Calculated properties

Cs4Zr3Se14 (C2/c) | HSE06 | calculated band gap 2.29 eV
VAgCs₂S₄ (Fddd) | r2SCAN+rVV10 | calculated band gap 1.62 eV
BPS₄ (I222) | HSE06 | calculated band gap 3.12 eV [observed: BPS4 (alloy, Ibam): band gap 3.3 eV (UV-vis-NIR spectroscopy)]
Sr3AsN (Cmcm) | HSE06 | calculated band gap 0.30 eV
InBr (Fm-3m) | HSE06+D3 | calculated band gap 2.00 eV [observed: InBr (Cmcm): band gap 2.13 eV (single crystal, 2 K, wavelength-modulated absorption)]
CsNbO3 (P21/c) | HSE06 | calculated band gap 5.06 eV
HgBaBO₃ (C2/m) | HSE06+D3 | calculated band gap 3.69 eV
InS (Pnma) | r2SCAN+rVV10 | calculated band gap 1.93 eV [observed: InS (β, orthorhombic, Pnnm): band gap 2.07 eV (indirect)]
Ac₂YLaSb₂ (P-4m2) | r²SCAN | calculated band gap 0.00 eV
ZnRbP (P4/nmm) | DD-r2SCANH with spin-orbit coupling | calculated band gap 1.14 eV
Li2GeI4 (Fmm2) | an optimally tuned hybrid with spin-orbit coupling | calculated band gap 2.33 eV
NbCrO₄ (Cmmm) | r²SCAN | calculated band gap 0.58 eV [observed: NbCrO4 (alloy, P42/mnm): band gap 2.39 eV (UV-vis diffuse reflectance)]
Ag₃Cs₂I₇ (Pm) | HSE06 | calculated band gap 1.72 eV
CeZr2O6 (Pca21) | PBEsol | calculated band gap 1.92 eV
SrSbIF₅ (P2₁/c) | r2SCAN+rVV10 | calculated band gap 2.03 eV
BaO (R3m) | r²SCAN | calculated band gap 2.52 eV [observed: BaO (phase not stated): band gap 3.98 eV (2 K, direct, at X)]
Br2O (Pna21) | HSE06 | calculated band gap 2.65 eV
RbAuO2 (Cmcm) | HSE06 | calculated band gap 3.30 eV
GaInS₂ (I4/mcm) | HSE06 | calculated band gap 0.39 eV
BeLi₂O₂ (P-3m1) | HSE06 | calculated band gap 7.17 eV
AsPO₄ (Cc) | HSE06 | calculated band gap 5.64 eV
alumotantite (TaAlO₄) | HSE06 | calculated band gap 5.02 eV
TaKB₂O₆ (Pmc2₁) | r²SCAN | calculated band gap 4.09 eV
NbIn₃Te₄ (I-43m) | HSE06 | calculated band gap 1.26 eV
Bi2Zn5S8 (P-4m2) | HSE06 | calculated band gap 1.11 eV
tetragonal PbTiO3 (P4mm) | DD-r2SCANH with spin-orbit coupling | calculated band gap 3.61 eV
K2Hf(BO3)2 (P21/m) | HSE06 | calculated band gap 5.97 eV
Au₃NaS₂ (R-3m) | HSE06 with spin-orbit coupling | calculated band gap 3.26 eV
SrS₂ (I4/mcm) | HSE06 | calculated band gap 2.36 eV [observed: SrS2 (C2/c): band gap 2.47 eV (nanostructure, diffuse reflectance)]
Y₈C₃I₁₀ (C2/m) | r2SCAN+rVV10 | calculated band gap 0.00 eV
In2AsSeBr (P3m1) | HSE06 | calculated band gap 0.82 eV
MoNbC₂ (P6₃/mmc) | r²SCAN | calculated band gap 0.00 eV